Calculated properties

When a neutral v_Bi center in a sheet of CaBi₂S₄ (28-atom host supercell) is calculated with HSE06, the height between the outermost atoms is 10.57 Å. We ran r2SCAN on trigonal BaSi₂ [P3̄m1, #164] and found that its bulk modulus is 54 GPa. Measurements on BaSi2 (Pnma) find a bulk modulus of 27.9 GPa.